Calculated properties

Calculations on a PdAu2Al6(001) slab [Immm] (6.3 Å thick) with DFT-HSE06 yield a computed bandgap energy of 0.00 eV.

Experiment gives bulk RbAuCdS2 (orthorhombic) a band gap of 2.81 eV. With DFT-HSE06, we obtain for a RbAuCdS2(001) slab [Pcca] (13.9 Å thick) a computed bandgap energy of 1.23 eV.

Calculations on neutral Cu on the Sn site (site 1 of 3) in Au2Cu3InSn6 [P-3m1] (supercell size: 36 atoms) with DFT-r2SCAN yield a density of states N(E) averaged over approximately EF ± 0.4 eV of 0.366 states/eV per atom.

With DFT (LDA), we obtain for neutral As on the Ga site (site 2 of 3) in InGa3Al4As8 [Pm] (supercell size: 32 atoms) a computed ε(lowest unoccupied) − ε(highest occupied) of 0.000 eV.

Calculations on Au9CuAg2 [Cmmm] with DFT-HSE06 yield a heat of formation of -0.02 eV/atom.

With DFT-HSE06, we obtain for Pb substituting for Ba in BaSc2ZrO6 [Pmn21] (1 in 4) a computed largest spacing between adjacent energy levels near the Fermi level of 4.960 eV and a computed ε(lowest unoccupied) − ε(highest occupied) of 4.960 eV.

Calculations on Cs on the Ba site (7-fold site) in Ba2MgAs2 [Cmc21] (1 out of 12) with DFT-r2SCAN yield an a of 4.571 Å, a b lattice parameter of 17.31 Å, a length of lattice vector c of 8.364 Å, a mean distance between the dopant and its 7 nearest neighbours of 3.521 Å and a relative change in volume per atom of 1.000 %.

Calculations on HfTaCrN3 [C2/m] with DFT-r2SCAN (remark: doubtful) yield a heat of formation of -1.22 eV/atom.

Calculations on a Co4ZnGa3(10-10) slab [R-3m] (5.8 Å thick) with DFT-PBEsol yield a surface energy per unit area of 2.35 J/m^2.

Calculations on Nb3W6Ta2Mo [Immm] with PET-OMat-S (machine-learned potential) yield a volume of 16.9 Å³/atom.

With DFT-r2SCAN, we obtain for Sb substituting for Se in SrGa2Se2Te2 [Cccm] (1 in 8) an a of 6.618 Å, a b lattice parameter of 11.42 Å, a length of lattice vector c of 11.51 Å, a mean distance between the dopant and its 2 nearest neighbours of 2.625 Å and a relative change in volume per atom of 1.012 %.

With DFT-HSE06, we obtain for the (100) surface of La5Se4S [I4/mmm] (4.2 Å film) a density of states N(E) averaged over approximately EF ± 0.2 eV of 1.194 states/eV per atom.

With HSE06+D3(BJ), we obtain for Te on the Se site in Hf2SnS5Se [P3m1] (1 out of 4) (remark: doubtful: it includes the strain energy of another functional's geometry) a substitution energy E_sub of 1.01 eV.

Calculations on Hg on the Ga site (site 2 of 2) in CaGa4O7 [C2/c] (1 out of 8) with DFT-HSE06 (remark: doubtful: it includes the strain energy of another functional's geometry) yield a substitution energy E_sub of 6.74 eV.

Calculations on a RbKPtTe2(100) slab [Imm2] (4.0 Å thick) with DFT-HSE06 yield a computed Eg (direct) of 0.725 eV.

With r2SCAN+rVV10, we obtain for YZr5N6 [C2/m] a density of states N(E) averaged over approximately EF ± 0.4 eV of 0.299 states/eV per atom.

Calculations on P on the S site in zinc-blende ZnS [F-43m] (1 out of 16) with DFT-r2SCAN yield an a of 5.390 Å, a mean distance between the dopant and its 4 nearest neighbours of 2.296 Å and a relative change in volume per atom of 0.378 %.

With DFT-PBEsol, we obtain for W6Mo [I4/mmm] an elastic stiffness c33 of 537.3 GPa, an elastic stiffness c44 of 141.9 GPa, a polycrystalline Poisson's ratio ν (Hill average) of 0.296, a longitudinal acoustic velocity (polycrystalline average) of 5.336 km s⁻¹, an isotropic aggregate VS of 2.873 km s⁻¹ and a θD^el of 381.8 K.

With optB86b-vdW, we obtain for an YRhPdZn(110) slab [F-43m] (9.1 Å thick) (remark: doubtful: it includes the strain energy of another functional's geometry) a surface energy per unit area of 1.33 J/m^2.

Calculations on a neutral N-on-Cr antisite in Cr2RhN [P-6m2] (36-atom cell, from the pure elements) with SevenNet-0 (machine-learned potential) yield an E_form of 2.33 eV.

When bulk ZnPS3 (C2/m) is measured, the band gap is 3.3 eV (optical absorption). With DFT (LDA), we obtain for a sheet of ZnPS3 [P-1] (2 layers thick) a computed bandgap energy of 2.83 eV.

With DFT-HSE06, we obtain for the (010) surface of Mg8Au3Bi2 [Cmmm] (14.6 Å film) a computed bandgap energy of 0.00 eV.

With PET-OMAD-S (machine-learned potential), we obtain for TiW6 [R-3] an elastic stiffness c44 of 98.79 GPa, a polycrystalline Poisson's ratio ν (Hill average) of 0.328, a longitudinal acoustic velocity (polycrystalline average) of 4.776 km s⁻¹, an isotropic aggregate VS of 2.415 km s⁻¹ and a θD^el of 322.2 K.

Calculations on a sheet of V2SnPt2Se10 [Cm] (2 layers) with rVV10 yield an energy of cleavage of 0.49 J/m^2.